First-principles data

| Compound | Space group | Case | Method | Remark | Result | observed |
|---|---|---|---|---|---|---|
| NbO | Pm-3m | +2% biaxial strain in the (001) plane | r²SCAN | - | average DOS within approximately ±0.2 eV of the Fermi level 0.353 states/eV per atom; strain energy per atom 18.15 meV per atom; mean in-plane stress σ_∥ (positive = tensile) 11.13 GPa | - |
| K4HgAs2 | R-3m | - | PBE+D3 | - | lowest q = 0 optical phonon frequency ν_opt (minus sign if imaginary) 30.73 1/cm | - |
| alpha-K2CO3 | - | - | GGA-PBE | - | volume 17.2 Å³/atom | K2CO3 (P21/c): volume = 15.66 Å³/atom (diffraction) |
| AlTaSe4 | I41md | - | r²SCAN | - | ΔH_f -0.72 eV/atom | - |
| Sc2GaN3 | P-3m1 | -2.4% uniaxial strain along [11-20], other dimensions held | GGA-PBEsol | - | lowest q = 0 optical phonon frequency ν_opt (minus sign if imaginary) 114.5 1/cm | - |
| RhNi2 | P-3m1 | - | MACE-MPA-0 (machine-learned potential) | without LO-TO splitting | highest phonon wavenumber at q = 0 (without LO–TO splitting) 261 1/cm | - |
| Rb2PdCl4 | P4/mmm | - | r²SCAN | without LO-TO splitting | highest phonon wavenumber at q = 0 (without LO–TO splitting) 318 1/cm | - |
| CdHgSe2 | P-4m2 | - | LDA | - | ΔH_f -0.36 eV/atom | - |
| zincblende SnC | F-43m | - | PBEsol+D3 | - | compression modulus 141 GPa | - |
| Ba4ZrTiSn2O12 | I4/mmm | - | revPBE | - | calculated bandgap energy 2.28 eV | - |
| delta1-MoN | - | -1.5% biaxial strain in the (0001) plane | GGA-PBEsol | - | lattice parameter along the a axis 2.803 Å; lattice parameter c 2.855 Å; density ρ 9.399 g/cm³; mean nearest-neighbour distance 2.158 Å; shortest center-to-vertex distance in the N coordination polyhedron 2.158 Å; longest N–neighbour distance in the first coordination sphere 2.158 Å | unstrained MoN (Bh (WC type), P-6m2): a = 2.86, c = 2.8 Å; unstrained MoN (hexagonal): density = 9.2 g/cm³ (298 K) |
| GeSi3O8 | C2/m | +1% biaxial strain in the (001) plane | GGA-PBEsol | - | calculated E_g^dir 3.688 eV | - |
| Hg2SSe | P3m1 | +2% uniaxial strain along [0001], other dimensions held | GGA-PBEsol | - | strain energy per atom 2.855 meV per atom; uniaxial stress σ (positive in tension) 1.727 GPa | - |
| NbCd3 | Pm-3m | - | GGA-PBE | - | calculated bandgap energy 0.00 eV | - |
| Ge2S3Se | P3m1 | - | PBE+D3(BJ) | - | density ρ 4.443 g/cm³; mean nearest-neighbour distance 2.447 Å; lattice parameter along the a axis 3.456 Å; lattice parameter c 23.15 Å; average nearest-neighbor distance at the 6-coordinate Ge site 2.455 Å | - |
| ZrGeO4 | I-4m2 | - | GGA-PBEsol | - | volume 12.4 Å³/atom | ZrGeO4 (I41/a): volume = 10.41 Å³/atom (diffraction) |
| Li2Nb2O3S3 | R3 | - | GGA-PBE | doubtful: it includes the strain energy of another functional's geometry | ΔH_f -1.65 eV/atom | - |
| Sc2YN3 | I4/mmm | - | GGA-PBEsol | - | average DOS within approximately ±0.2 eV of the Fermi level 0.026 states/eV per atom; polycrystalline shear modulus in the Voigt-Reuss-Hill approximation 145.9 GPa; VRH-averaged elastic modulus E 349.0 GPa; elastic tensor component C11 384.3 GPa; elastic tensor component C12 92.57 GPa; elastic tensor component C13 93.85 GPa | - |
| BaTiCO | P3m1 | - | SevenNet-0 (machine-learned potential) | doubtful: it relaxed to a cell whose proportions differ from the given one's by over 8% | compression modulus 86 GPa | - |
| Zn3GeO4 | R3m | - | LDA | doubtful: it includes the strain energy of another functional's geometry | ΔH_f -1.51 eV/atom | - |
| FePb2 | Pnnm | on the lattice of FeSb2 | GGA-PBEsol | - | magnetization M 0.04 μB per atom | - |
| alpha-As2Te3 | C2/m | - | r²SCAN+D4 | - | volume 29.5 Å³/atom | volume = 28.47 Å³/atom (diffraction) |
| WMoSi4 | C2/m | +1% uniaxial strain along [100] | GGA-PBEsol | doubtful: the average over energy may be far from the value at the Fermi level itself, and can even change the other way | average DOS within approximately ±0.2 eV of the Fermi level 0.092 states/eV per atom | - |
| CaCu5-type LaCo5 | - | -1% biaxial strain in the (0001) plane | GGA-PBE | - | lattice parameter along the a axis 4.986 Å; lattice parameter c 3.996 Å; density ρ 8.371 g/cm³; mean nearest-neighbour distance 2.532 Å; shortest center-to-vertex distance in the Co coordination polyhedron 2.462 Å; longest Co–neighbour distance in the first coordination sphere 2.493 Å | unstrained LaCo5 (P6/mmm): a = 5.105, c = 3.966 Å, density = 8.03 g/cm³ (X-ray density) |
| NaLi5Bi2 | P3m1 | - | r²SCAN | - | compression modulus 24 GPa | - |
| PbMg3S2Se2 | Cmmm | - | AM05 | without LO-TO splitting | highest phonon wavenumber at q = 0 (without LO–TO splitting) 292 1/cm | - |
| MgO | - | - | PBEsol+D3(BJ) | without LO-TO splitting | highest phonon wavenumber at q = 0 (without LO–TO splitting) 413 1/cm | highest zone-centre phonon = 401 cm⁻¹ (rocksalt, powder, IR absorption) |
| SnSiO4 | Cmmm | - | PET-OMat-S (machine-learned potential) | - | volume 10.2 Å³/atom | - |
| VNbO4 | I-4m2 | -2.25% uniaxial strain along [001] | GGA-PBE | - | lattice parameter along the a axis 3.907 Å; lattice parameter c 9.623 Å; density ρ 4.698 g/cm³; mean nearest-neighbour distance 1.990 Å; shortest center-to-vertex distance in the O coordination polyhedron 1.987 Å; longest O–neighbour distance in the first coordination sphere 2.045 Å | - |
| Rb2S3 | Cmc21 | +1% biaxial strain in the (100) plane, other dimensions held | GLLB-SC | - | electron effective mass 0.76 m₀ | - |
| Mg3Au3GaSb | R3m | - | MACE-MPA-0 (machine-learned potential) | - | volume 20.9 Å³/atom | - |
| ScTaPd6 | P4/mmm | - | PET-OMat-S (machine-learned potential) | - | polycrystalline shear modulus in the Voigt-Reuss-Hill approximation 83.44 GPa; VRH-averaged elastic modulus E 214.1 GPa; elastic tensor component C11 250.4 GPa; elastic tensor component C12 123.0 GPa; elastic tensor component C13 122.8 GPa; elastic tensor component C33 239.7 GPa | - |